Relaxed structures from a DFT study of As on O's site in SrBi2Ta2O9 (Cmc21)

They can include metastable forms and reference structures, such as a clean host or a free molecule. Learned potentials proposed many of the starting structures, and made any amorphous part.

A periodic cell (AsBi16O71Sr8Ta16, charge -1), relaxed in r2SCAN with forces of up to 0.18 eV/Å left:
112
Lattice="0 0 -11.1166 0 11.1055 -5.5583 12.5713 -2.7764 0" pbc="T T T"
O 10.405 8.406 -15.507
O 1.699 8.373 -15.397
O 6.389 8.358 -15.171
O 12.554 3.932 -14.096
O 3.942 7.29 -14.105
Ta 10.45 4.175 -13.994
O 8.614 4.547 -14.009
Sr 12.525 6.905 -13.994
Ta 2.102 6.955 -14.016
Bi 5.086 4.007 -13.579
Bi 7.554 6.778 -13.561
Bi 5.067 9.566 -13.55
O 10.486 2.691 -12.731
O 2.088 5.458 -12.74
O 10.454 8.247 -12.737
O 1.689 2.713 -12.612
O 10.874 5.498 -12.605
O 1.669 8.254 -12.611
O 6.398 2.748 -12.383
O 6.258 5.486 -12.335
O 6.348 8.212 -12.311
O 3.922 9.437 -11.457
O 8.636 1.005 -11.377
O 8.607 6.592 -11.357
O 12.568 1.622 -11.261
O 3.944 3.778 -11.313
Sr 12.539 -1.414 -11.246
Ta 10.468 1.376 -11.225
Ta 2.11 4.158 -11.239
Sr 12.556 4.159 -11.186
Ta 10.453 6.931 -11.22
O 12.517 7.131 -11.196
Ta 2.074 9.713 -11.249
Bi 7.582 -1.271 -10.881
Bi 5.072 1.551 -10.825
Bi 7.567 4.345 -10.816
Bi 5.083 7.088 -10.786
O 1.997 0.069 -9.964
O 2.11 5.623 -9.954
O 10.422 8.415 -9.953
O 10.434 2.842 -9.94
O 10.832 0.04 -9.833
O 1.691 2.818 -9.823
O 10.796 5.589 -9.828
O 1.729 8.374 -9.844
O 6.374 0.033 -9.699
O 6.363 2.921 -9.63
O 6.34 5.706 -9.609
O 6.281 8.457 -9.576
O 12.467 -1.657 -8.574
O 8.565 -1.015 -8.511
Ta 1.846 1.386 -8.461
O 12.556 3.951 -8.525
O 8.593 4.559 -8.486
Ta 2.123 6.96 -8.454
O 3.958 7.31 -8.525
Ta 10.387 -1.364 -8.438
Sr 12.525 1.449 -8.437
Ta 10.434 4.185 -8.436
Sr 12.563 6.925 -8.431
As 4.299 1.386 -8.154
Bi 7.464 1.208 -8.036
Bi 5.051 4.023 -7.953
Bi 7.572 6.787 -7.985
Bi 5.063 9.594 -8.04
O 1.795 -0.105 -7.158
O 10.449 2.683 -7.179
O 2.087 5.464 -7.19
O 10.488 8.252 -7.181
O 10.868 -0.065 -7.055
O 1.581 2.733 -7.06
O 1.704 8.272 -7.051
O 10.85 5.489 -7.047
O 6.3 8.287 -6.811
O 6.37 -0.172 -6.741
O 6.46 2.847 -6.668
O 6.312 5.558 -6.721
O 3.924 3.794 -5.781
O 8.616 6.628 -5.805
O 8.622 0.986 -5.741
Ta 10.45 1.38 -5.665
O 12.548 1.657 -5.715
Ta 2.068 4.151 -5.681
Ta 10.465 6.941 -5.665
O 12.542 7.159 -5.737
O 3.954 9.387 -5.727
Ta 2.11 9.704 -5.674
Sr 12.539 -1.429 -5.612
Sr 12.559 4.168 -5.645
Bi 7.595 -1.238 -5.219
Bi 5.079 1.588 -5.216
Bi 7.563 4.341 -5.234
Bi 5.073 7.114 -5.226
O 2.12 0.07 -4.402
O 10.409 2.851 -4.387
O 2.088 5.615 -4.395
O 10.874 0.05 -4.274
O 1.689 2.816 -4.288
O 10.818 5.595 -4.281
O 6.316 0.074 -4.012
O 6.365 2.888 -3.976
O 6.249 5.607 -3.981
O 0.005 1.129 -2.972
O 3.953 1.759 -2.993
Ta 10.475 -1.368 -2.887
O 8.636 -1.008 -2.93
Ta 2.11 1.399 -2.896
Sr 0.003 4.187 -2.872
Bi 7.593 1.236 -2.472
O 2.099 -0.088 -1.627
O 10.9 -0.049 -1.5
O 6.34 -0.109 -1.305

A periodic cell (AsBi16O71Sr8Ta16, charge +1), relaxed in r2SCAN with forces of up to 0.23 eV/Å left:
112
Lattice="0 0 -11.1166 0 11.1055 -5.5583 12.5713 -2.7764 0" pbc="T T T"
O 10.426 8.412 -15.496
O 1.718 8.38 -15.415
O 6.413 8.345 -15.133
O 12.559 3.962 -14.089
O 3.963 7.286 -14.113
Ta 10.455 4.175 -13.993
O 8.609 4.525 -14.004
Sr 12.547 6.889 -14.019
Ta 2.113 6.975 -14.027
Bi 7.554 6.776 -13.609
Bi 5.117 9.571 -13.573
Bi 5.053 3.967 -13.494
O 10.489 2.694 -12.726
O 2.083 5.493 -12.74
O 10.323 8.248 -12.73
O 1.666 2.732 -12.632
O 10.879 5.507 -12.617
O 1.707 8.31 -12.639
O 6.312 2.627 -12.289
O 6.301 5.478 -12.337
O 6.386 8.212 -12.305
O 3.928 3.749 -11.405
O 3.978 9.371 -11.358
Sr 12.53 -1.418 -11.29
O 8.646 0.974 -11.345
Ta 2.111 4.174 -11.266
O 0.01 4.399 -11.263
O 12.545 7.218 -11.334
Ta 2.142 9.727 -11.256
Ta 10.477 1.373 -11.224
O 8.643 6.415 -11.244
Sr 0.019 6.932 -11.225
Ta 10.516 6.938 -11.235
Bi 5.013 1.293 -11.056
Bi 7.601 -1.278 -10.876
Bi 7.626 4.523 -10.794
Bi 5.056 7.109 -10.792
O 1.921 0.075 -9.969
O 2.145 5.629 -9.962
O 10.427 8.402 -9.956
O 10.467 2.848 -9.947
O 1.717 8.399 -9.871
O 10.88 0.022 -9.837
O 1.699 2.824 -9.836
O 10.914 5.603 -9.846
O 6.324 -0.017 -9.723
O 6.268 5.626 -9.553
O 6.313 8.419 -9.578
O 5.667 2.439 -9.238
O 8.623 4.579 -8.573
O 3.968 7.348 -8.565
O 12.479 -1.692 -8.45
O 8.564 -0.941 -8.535
Ta 1.806 1.422 -8.497
Sr 12.527 1.472 -8.451
Ta 10.472 4.206 -8.46
O 0.025 6.732 -8.514
Ta 2.118 6.97 -8.469
Ta 10.374 -1.356 -8.439
Sr 0.016 9.731 -8.427
As 4.363 1.398 -8.17
Bi 5.043 9.529 -8.07
Bi 7.532 1.198 -7.986
Bi 7.574 6.804 -7.944
Bi 4.951 4.151 -7.767
O 2.126 -0.013 -7.184
O 10.476 2.716 -7.193
O 2.154 5.482 -7.196
O 10.482 8.277 -7.173
O 10.868 -0.05 -7.071
O 1.608 2.765 -7.072
O 10.84 5.509 -7.067
O 1.738 8.292 -7.065
O 6.412 -0.167 -6.758
O 6.298 8.292 -6.796
O 6.295 5.563 -6.695
O 6.42 2.853 -6.645
O 8.619 1.046 -5.844
O 8.608 6.632 -5.823
O 12.528 7.14 -5.756
Ta 10.46 1.401 -5.683
O 12.556 1.67 -5.733
O 3.937 3.848 -5.705
Ta 2.051 4.175 -5.675
Sr 12.555 4.196 -5.652
Ta 10.467 6.946 -5.669
O 3.965 9.477 -5.725
Ta 2.109 9.717 -5.682
Sr 12.549 -1.377 -5.612
Bi 7.604 -1.26 -5.212
Bi 5.106 1.593 -5.188
Bi 7.575 4.314 -5.178
Bi 5.069 7.108 -5.178
O 2.116 0.08 -4.403
O 10.417 2.854 -4.391
O 2.068 5.641 -4.398
O 10.841 0.062 -4.299
O 1.7 2.832 -4.292
O 10.801 5.599 -4.285
O 6.341 0.07 -4.017
O 6.274 5.633 -3.984
O 6.385 2.87 -3.92
O 12.563 -1.624 -2.989
Ta 10.471 -1.361 -2.893
O 8.625 -1.001 -2.923
Ta 2.102 1.415 -2.902
Sr 12.562 1.425 -2.878
O 3.958 1.763 -2.936
Bi 7.614 1.227 -2.464
O 2.071 -0.058 -1.621
O 10.894 -0.033 -1.517
O 6.317 -0.105 -1.303

A periodic cell (AsBi16O71Sr8Ta16, charge +3), relaxed in r2SCAN with forces of up to 0.20 eV/Å left:
112
Lattice="0 0 -11.1166 0 11.1055 -5.5583 12.5713 -2.7764 0" pbc="T T T"
O 1.679 8.324 -15.362
O 10.654 8.366 -15.369
O 6.367 8.404 -15.111
O 3.97 7.3 -14.171
O 8.657 4.511 -14.091
Ta 2.112 6.938 -13.962
Sr 12.552 6.874 -13.952
Ta 10.509 4.137 -13.94
O 0.033 6.663 -13.88
Bi 7.553 6.787 -13.596
Bi 5.011 9.537 -13.612
O 6.333 2.642 -12.632
O 1.746 2.733 -12.582
O 10.404 2.711 -12.592
O 2.268 5.478 -12.628
O 10.855 5.509 -12.583
O 1.766 8.282 -12.588
O 10.344 8.283 -12.634
O 6.239 5.472 -12.383
O 6.281 8.248 -12.395
Bi 5.049 1.23 -11.567
Sr 12.529 -1.435 -11.269
O 0.015 4.361 -11.314
O 0.026 9.963 -11.346
Ta 10.382 1.337 -11.151
Ta 1.961 4.156 -11.222
Sr 12.554 4.152 -11.185
O 8.62 6.46 -11.205
Ta 10.474 6.903 -11.195
O 3.974 9.284 -11.231
Ta 2.129 9.704 -11.205
O 8.574 0.997 -10.985
O 3.875 3.628 -10.919
Bi 5.002 7.107 -10.886
Bi 7.595 -1.194 -10.829
Bi 7.499 4.41 -10.82
O 2.072 0.018 -9.857
O 6.023 2.663 -9.893
O 1.999 5.565 -9.856
O 10.942 -0.026 -9.789
O 1.595 2.768 -9.778
O 10.605 2.764 -9.827
O 10.927 5.56 -9.81
O 10.535 8.313 -9.845
O 1.675 8.359 -9.818
O 6.142 0.016 -9.738
O 6.346 8.373 -9.663
O 6.253 5.675 -9.534
As 4.316 2.907 -9.29
O 8.617 4.474 -8.696
O 8.549 -1.063 -8.63
O 3.946 7.273 -8.598
Ta 10.351 -1.372 -8.412
Ta 1.878 1.344 -8.419
Sr 12.524 1.431 -8.384
Ta 10.44 4.169 -8.423
Sr 12.559 6.947 -8.391
Ta 2.054 6.969 -8.437
Bi 7.243 1.369 -8.318
O 0.008 6.736 -8.344
O 0.039 1.105 -8.244
Bi 7.614 6.868 -8.194
Bi 5.087 9.461 -8.218
Bi 4.753 4.878 -7.506
O 5.861 2.677 -7.17
O 2.335 -0.047 -7.124
O 10.426 2.737 -7.054
O 2.211 5.486 -7.097
O 10.77 -0.051 -7.023
O 1.943 2.705 -7.036
O 10.714 5.527 -7.016
O 1.77 8.283 -7.019
O 10.375 8.292 -7.042
O 6.215 -0.014 -6.91
O 6.313 8.231 -6.916
O 6.696 5.548 -6.757
O 0.043 4.304 -5.773
O 0.013 9.895 -5.731
Sr 12.543 -1.406 -5.56
Ta 10.402 1.348 -5.631
Ta 2.048 4.137 -5.588
Sr 12.558 4.125 -5.641
Ta 10.509 6.923 -5.588
O 3.987 9.312 -5.638
Ta 2.116 9.661 -5.624
O 8.574 1.029 -5.486
Bi 4.989 1.632 -5.468
O 3.978 3.876 -5.527
Bi 7.547 -1.169 -5.378
O 8.676 6.604 -5.301
Bi 7.83 4.507 -5.192
Bi 5.041 7.263 -5.202
O 2.075 0.028 -4.313
O 10.902 0.003 -4.255
O 10.576 2.763 -4.279
O 2.002 5.576 -4.293
O 6.229 0.047 -4.152
O 1.73 2.763 -4.231
O 6.349 2.812 -4.212
O 10.952 5.509 -4.242
O 6.333 5.572 -3.989
O 8.606 -1.061 -3.148
Ta 10.435 -1.394 -2.862
Bi 7.568 1.25 -2.883
O 12.552 -1.621 -2.816
Ta 2.135 1.363 -2.84
Sr 12.529 1.351 -2.849
O 3.99 1.657 -2.778
Bi 5.153 4.042 -2.747
O 2.131 -0.07 -1.507
O 6.418 -0.125 -1.455
O 10.734 -0.036 -1.456

A periodic cell (AsBi16O71Sr8Ta16, atomic moments summing to 0.6 μB), relaxed in r2SCAN with forces of up to 0.22 eV/Å left:
112
Lattice="0 0 -11.1166 0 11.1055 -5.5583 12.5713 -2.7764 0" pbc="T T T"
O 10.39 8.409 -15.508
O 1.702 8.372 -15.408
O 6.39 8.367 -15.158
O 12.557 3.939 -14.103
O 3.947 7.286 -14.108
Ta 10.451 4.171 -13.995
O 8.611 4.531 -14.005
Sr 12.526 6.888 -13.995
Ta 2.1 6.961 -14.025
Bi 5.068 4.038 -13.582
Bi 7.569 6.749 -13.536
Bi 5.073 9.544 -13.529
O 10.502 2.691 -12.73
O 2.082 5.468 -12.743
O 10.414 8.246 -12.738
O 1.691 2.717 -12.625
O 10.873 5.498 -12.61
O 1.676 8.266 -12.624
O 6.353 2.703 -12.384
O 6.263 5.462 -12.326
O 6.361 8.199 -12.291
O 8.634 1.018 -11.38
O 3.947 3.776 -11.365
O 3.93 9.414 -11.434
Sr 12.53 -1.412 -11.275
Ta 2.117 4.166 -11.255
O 0.005 4.388 -11.256
O 8.612 6.544 -11.333
Ta 10.47 1.375 -11.226
Sr 12.561 4.153 -11.2
Ta 10.457 6.927 -11.223
O 12.525 7.153 -11.24
Ta 2.079 9.711 -11.249
Bi 5.145 1.538 -10.942
Bi 7.566 -1.267 -10.843
Bi 5.071 7.09 -10.771
Bi 7.56 4.354 -10.75
O 1.99 0.071 -9.972
O 2.129 5.621 -9.956
O 10.417 8.411 -9.952
O 10.444 2.842 -9.941
O 1.718 8.373 -9.854
O 10.832 0.031 -9.836
O 1.711 2.812 -9.834
O 10.829 5.593 -9.833
O 6.351 0.071 -9.682
O 6.303 2.875 -9.602
O 6.317 5.697 -9.579
O 6.278 8.455 -9.568
O 12.454 -1.678 -8.564
O 8.545 -1.001 -8.518
Ta 1.792 1.387 -8.492
O 12.563 3.946 -8.526
O 8.6 4.561 -8.516
Ta 2.117 6.96 -8.458
O 3.954 7.34 -8.523
Ta 10.363 -1.366 -8.442
Sr 12.521 1.455 -8.447
Ta 10.447 4.19 -8.442
Sr 12.564 6.933 -8.435
As 4.298 1.35 -8.113
Bi 7.497 1.215 -8.003
Bi 7.572 6.805 -7.97
Bi 5.037 9.572 -8.033
Bi 5.04 4.035 -7.91
O 1.869 -0.076 -7.161
O 10.452 2.69 -7.183
O 2.1 5.467 -7.193
O 10.485 8.258 -7.181
O 10.865 -0.066 -7.066
O 1.6 2.729 -7.077
O 10.848 5.493 -7.053
O 1.697 8.278 -7.06
O 6.306 8.308 -6.801
O 6.385 -0.176 -6.737
O 6.469 2.847 -6.662
O 6.31 5.562 -6.715
O 8.624 0.992 -5.76
O 3.93 3.793 -5.775
O 8.613 6.624 -5.815
Ta 10.455 1.381 -5.672
O 12.554 1.648 -5.728
Ta 2.068 4.154 -5.685
Ta 10.466 6.943 -5.666
O 12.536 7.162 -5.737
O 3.952 9.391 -5.74
Ta 2.108 9.704 -5.684
Sr 12.537 -1.419 -5.612
Sr 12.554 4.169 -5.649
Bi 7.592 -1.254 -5.219
Bi 5.107 1.593 -5.168
Bi 7.576 4.351 -5.227
Bi 5.072 7.116 -5.209
O 2.112 0.065 -4.399
O 10.418 2.846 -4.389
O 2.091 5.613 -4.399
O 10.866 0.048 -4.282
O 1.69 2.814 -4.297
O 10.81 5.595 -4.283
O 6.325 0.079 -4.002
O 6.37 2.892 -3.961
O 6.257 5.613 -3.975
O 0.001 1.135 -2.972
O 3.959 1.757 -3.007
Ta 10.469 -1.368 -2.89
O 8.625 -0.993 -2.912
Ta 2.105 1.402 -2.904
Sr -0.001 4.188 -2.878
Bi 7.623 1.217 -2.475
O 2.098 -0.079 -1.628
O 10.894 -0.044 -1.508
O 6.295 -0.053 -1.273

A periodic cell (AsBi16O71Sr8Ta16, charge +2, atomic moments summing to 0.6 μB), relaxed in r2SCAN with forces of up to 0.13 eV/Å left:
112
Lattice="0 0 -11.1166 0 11.1055 -5.5583 12.5713 -2.7764 0" pbc="T T T"
O 10.425 8.406 -15.488
O 1.72 8.362 -15.424
O 6.372 8.391 -15.097
O 12.563 3.953 -14.096
O 3.959 7.322 -14.08
Ta 10.462 4.164 -13.992
O 8.615 4.529 -14.005
Sr 12.54 6.862 -14.024
Ta 2.099 6.963 -14.022
Bi 7.568 6.762 -13.58
Bi 5.062 4 -13.496
Bi 5.061 9.47 -13.54
O 10.494 2.689 -12.723
O 2.077 5.483 -12.739
O 10.317 8.243 -12.734
O 1.667 2.721 -12.64
O 10.882 5.5 -12.622
O 1.688 8.291 -12.637
O 6.313 2.638 -12.293
O 6.311 5.477 -12.316
O 6.343 8.21 -12.314
O 3.929 3.752 -11.433
Sr 12.525 -1.419 -11.311
O 8.637 0.978 -11.348
Ta 2.106 4.153 -11.267
O 0.008 4.375 -11.261
O 12.544 7.212 -11.333
O 3.963 9.314 -11.349
Ta 2.129 9.707 -11.252
Ta 10.473 1.366 -11.221
O 8.639 6.41 -11.246
Sr 0.011 6.91 -11.224
Ta 10.522 6.933 -11.235
Bi 4.974 1.33 -11.128
Bi 7.551 -1.206 -10.834
Bi 7.638 4.52 -10.77
Bi 5.037 7.091 -10.746
O 1.947 0.049 -9.97
O 2.142 5.608 -9.959
O 10.431 8.389 -9.956
O 10.463 2.838 -9.944
O 10.915 5.591 -9.853
O 1.706 8.379 -9.871
O 10.871 0.008 -9.84
O 1.716 2.79 -9.842
O 6.26 0.08 -9.72
O 6.314 8.413 -9.573
O 6.265 5.598 -9.5
O 5.55 2.496 -9.262
O 8.631 4.592 -8.562
O 3.968 7.32 -8.558
O 12.481 -1.698 -8.456
O 8.545 -0.914 -8.516
Ta 1.783 1.359 -8.51
Sr 12.544 1.448 -8.457
Ta 10.477 4.201 -8.459
O 0.026 6.711 -8.516
Ta 2.104 6.952 -8.475
Ta 10.35 -1.362 -8.442
Sr 0.01 9.731 -8.434
As 4.391 1.512 -8.194
Bi 5.038 9.529 -8.063
Bi 7.564 1.21 -7.934
Bi 7.624 6.868 -7.923
Bi 5.02 4.289 -7.747
O 2.126 -0.058 -7.198
O 10.48 2.708 -7.191
O 2.151 5.472 -7.192
O 10.481 8.273 -7.177
O 10.877 -0.065 -7.081
O 1.705 2.723 -7.091
O 10.853 5.507 -7.069
O 1.724 8.28 -7.074
O 6.34 -0.115 -6.777
O 6.314 8.313 -6.782
O 6.447 2.912 -6.658
O 6.331 5.625 -6.677
O 8.627 1.031 -5.87
O 0.002 4.403 -5.757
O 8.618 6.643 -5.83
O 12.533 7.145 -5.75
O 3.967 9.445 -5.754
Ta 10.482 1.39 -5.691
O 3.971 3.884 -5.692
Ta 2.085 4.165 -5.676
Sr 12.557 4.171 -5.661
Ta 10.483 6.943 -5.668
Ta 2.111 9.69 -5.7
Sr 12.559 -1.379 -5.61
Bi 7.572 -1.228 -5.205
Bi 5.108 1.642 -5.186
Bi 7.61 4.337 -5.156
Bi 5.073 7.137 -5.174
O 2.121 0.064 -4.407
O 10.433 2.834 -4.392
O 2.075 5.624 -4.393
O 10.841 0.049 -4.309
O 1.719 2.816 -4.305
O 10.801 5.585 -4.293
O 6.324 0.091 -4.016
O 6.293 5.661 -3.979
O 6.403 2.887 -3.917
O 12.564 -1.623 -2.993
O 8.615 -1.012 -2.962
Ta 10.466 -1.365 -2.899
Ta 2.11 1.406 -2.907
Sr 12.565 1.407 -2.882
O 3.966 1.768 -2.932
Bi 7.618 1.243 -2.465
O 2.078 -0.068 -1.626
O 10.877 -0.038 -1.525
O 6.295 -0.079 -1.311

A periodic cell (AsBi16O71Sr8Ta16, charge +5), relaxed in r2SCAN with forces of up to 0.23 eV/Å left:
112
Lattice="0 0 -11.1166 0 11.1055 -5.5583 12.5713 -2.7764 0" pbc="T T T"
O 10.48 8.366 -15.451
O 1.748 8.36 -15.392
O 6.283 8.549 -15.076
O 8.627 4.529 -14.171
O 12.541 3.979 -14.112
Ta 10.516 4.159 -13.977
Sr 12.545 6.867 -13.989
Ta 2.106 6.961 -14.005
O 3.984 7.232 -14.039
Bi 5.088 4.268 -13.794
Bi 7.639 6.821 -13.493
Bi 5.027 9.496 -13.421
O 10.529 2.69 -12.689
O 1.923 5.513 -12.709
O 10.449 8.221 -12.703
O 1.655 2.665 -12.595
O 6.225 2.765 -12.591
O 10.859 5.487 -12.607
O 1.703 8.279 -12.612
O 6.308 5.503 -12.375
O 6.344 8.204 -12.274
O 3.882 3.886 -11.765
Bi 4.562 1.754 -11.715
O 8.575 1.062 -11.376
Ta 2.043 4.173 -11.257
O 8.633 6.372 -11.266
O 3.972 9.283 -11.261
O 0.001 9.934 -11.264
Sr 12.522 -1.407 -11.244
Ta 10.415 1.347 -11.207
O 0.025 4.284 -11.172
Sr 0.004 6.883 -11.207
Ta 10.512 6.897 -11.18
Ta 2.118 9.683 -11.222
Bi 7.355 -1.096 -10.845
Bi 7.53 4.441 -10.774
Bi 4.997 7.126 -10.814
O 2.19 0.051 -9.927
O 10.477 2.808 -9.917
O 2.168 5.573 -9.935
O 10.4 8.357 -9.911
O 10.784 -0.02 -9.821
O 1.998 2.767 -9.82
O 5.417 2.852 -9.821
O 10.924 5.554 -9.827
O 1.78 8.333 -9.816
O 6.23 5.629 -9.54
O 6.248 8.369 -9.516
O 6.04 0.325 -9.277
As 4.979 1.638 -8.653
O 8.616 4.594 -8.587
O 0.057 1.145 -8.502
O 0.039 6.651 -8.48
Ta 10.356 -1.402 -8.423
O 8.526 -1.033 -8.395
Ta 1.921 1.335 -8.448
Sr 12.562 1.376 -8.435
Ta 10.438 4.162 -8.435
Ta 2.043 6.934 -8.43
O 4.017 6.988 -8.401
Sr 0.01 9.692 -8.407
Bi 4.76 4.794 -8.023
Bi 5.04 9.558 -8.013
Bi 7.647 6.861 -7.924
Bi 7.836 1.036 -7.725
O 5.878 2.397 -7.32
O 2.211 -0.109 -7.179
O 10.402 2.669 -7.16
O 2.112 5.41 -7.166
O 10.858 -0.095 -7.079
O 1.869 2.669 -7.051
O 10.884 5.475 -7.056
O 10.494 8.255 -7.144
O 1.756 8.258 -7.046
O 6.278 5.602 -6.778
O 6.408 8.39 -6.722
O 6.332 -0.149 -6.644
O 12.556 1.558 -5.761
O 8.639 6.578 -5.812
O 3.994 9.333 -5.755
O 8.645 0.945 -5.692
O 4.019 3.909 -5.663
Ta 10.526 6.919 -5.658
Ta 2.145 9.697 -5.66
O 0.022 9.934 -5.706
Sr 12.55 -1.407 -5.613
Ta 10.56 1.37 -5.635
Ta 2.174 4.142 -5.639
Sr 0.021 6.917 -5.638
Bi 5.046 7.244 -5.155
Bi 7.537 -1.28 -5.105
Bi 4.989 1.556 -5.112
Bi 7.713 4.466 -5.142
O 2.131 0.051 -4.397
O 10.481 2.795 -4.356
O 2.064 5.599 -4.358
O 10.866 -0.007 -4.268
O 1.714 2.794 -4.287
O 10.831 5.569 -4.295
O 6.368 2.887 -4.193
O 6.405 5.759 -4.006
O 6.223 0.059 -3.913
O 0.007 1.106 -2.961
Ta 10.422 -1.375 -2.864
O 8.577 -1.024 -2.879
Ta 2.008 1.378 -2.904
Sr 12.567 1.404 -2.866
O 3.947 1.768 -2.903
Bi 7.559 1.277 -2.5
O 2.148 -0.095 -1.608
O 10.868 -0.051 -1.496
O 6.169 0.022 -1.239

A periodic cell (AsBi16O71Sr8Ta16, charge +4, atomic moments summing to 0.7 μB), relaxed in r2SCAN with forces of up to 0.23 eV/Å left:
112
Lattice="0 0 -11.1166 0 11.1055 -5.5583 12.5713 -2.7764 0" pbc="T T T"
O 1.756 8.369 -15.387
O 10.469 8.388 -15.445
O 6.293 8.428 -15.065
O 8.631 4.511 -14.097
O 0.002 6.744 -14.094
Ta 10.489 4.166 -13.972
Sr 12.542 6.88 -13.992
Ta 2.071 6.951 -13.993
O 3.973 7.264 -13.999
Bi 5.104 4.229 -13.708
Bi 7.607 6.818 -13.53
Bi 4.939 9.31 -13.437
O 10.533 2.69 -12.689
O 1.989 5.477 -12.727
O 10.388 8.244 -12.709
O 1.674 2.679 -12.589
O 10.881 5.494 -12.609
O 1.695 8.276 -12.608
O 6.259 2.744 -12.492
O 6.336 5.49 -12.358
O 6.344 8.2 -12.257
Bi 4.608 1.643 -11.707
O 3.926 3.837 -11.622
O 8.584 1.03 -11.338
O 12.567 7.202 -11.31
Sr 12.531 -1.397 -11.24
Ta 10.416 1.352 -11.2
Ta 2.08 4.163 -11.236
O 0.037 4.306 -11.177
O 8.645 6.393 -11.249
Sr 0.001 6.878 -11.197
Ta 10.521 6.922 -11.202
O 3.946 9.219 -11.24
Ta 2.104 9.677 -11.205
Bi 7.309 -1.104 -10.824
Bi 7.599 4.468 -10.775
Bi 4.993 7.069 -10.689
O 2.182 5.617 -9.953
O 2.176 0.051 -9.947
O 10.462 2.821 -9.925
O 10.441 8.367 -9.915
O 10.824 -0.009 -9.817
O 1.948 2.781 -9.801
O 10.932 5.575 -9.837
O 1.679 8.361 -9.823
O 5.679 0.019 -9.723
O 5.577 2.686 -9.608
O 6.264 5.567 -9.476
O 6.3 8.375 -9.525
As 4.981 1.289 -8.72
O 8.64 4.599 -8.566
O 0.066 1.134 -8.476
Sr 0.006 4.155 -8.451
O 0.021 6.648 -8.491
O 3.97 7.293 -8.512
Ta 10.301 -1.363 -8.429
O 8.503 -0.956 -8.449
Ta 1.925 1.32 -8.45
Ta 10.48 4.183 -8.438
Ta 2.077 6.942 -8.436
Sr 12.57 6.947 -8.402
Bi 4.987 9.505 -8.042
Bi 7.665 6.873 -7.926
Bi 5.046 4.363 -7.849
Bi 7.747 1.272 -7.658
O 2.228 -0.122 -7.186
O 10.416 2.682 -7.168
O 2.145 5.441 -7.18
O 10.863 -0.085 -7.071
O 1.915 2.672 -7.052
O 1.694 8.257 -7.051
O 10.504 8.269 -7.143
O 10.888 5.497 -7.049
O 6.341 2.857 -6.786
O 6.303 -0.044 -6.691
O 6.325 5.646 -6.718
O 6.362 8.363 -6.738
O 0.011 4.347 -5.783
O 8.642 6.613 -5.809
O 3.961 9.289 -5.848
O 8.644 1.049 -5.733
O 4.044 3.952 -5.664
Ta 2.185 4.165 -5.654
Ta 2.124 9.686 -5.676
O 0.016 9.945 -5.691
Sr 12.569 -1.387 -5.614
Ta 10.585 1.383 -5.647
Sr 0.014 6.934 -5.636
Ta 10.509 6.935 -5.642
Bi 7.519 -1.268 -5.171
Bi 5.119 1.596 -5.193
Bi 7.662 4.388 -5.169
Bi 5.066 7.17 -5.213
O 2.134 0.065 -4.401
O 10.52 2.81 -4.36
O 2.084 5.62 -4.38
O 10.86 0.017 -4.28
O 1.752 2.821 -4.285
O 10.833 5.575 -4.282
O 6.278 0.102 -3.996
O 6.388 2.893 -4.031
O 6.369 5.699 -3.994
O 0.015 1.149 -2.97
Ta 10.43 -1.37 -2.868
O 8.59 -1.039 -2.934
Ta 2.039 1.393 -2.904
O 3.962 1.749 -2.822
Sr 0.003 4.173 -2.84
Bi 7.569 1.274 -2.504
O 2.117 -0.092 -1.619
O 10.864 -0.044 -1.498
O 6.189 0.014 -1.317
